Computed values

| formula | method | average volume per atom [A^3/atom] | lab value |
|---|---|---|---|
| sinoite (Si2ON2) | PBE+D3 | 11.9 | volume = 11.81 Å³/atom (diffraction) |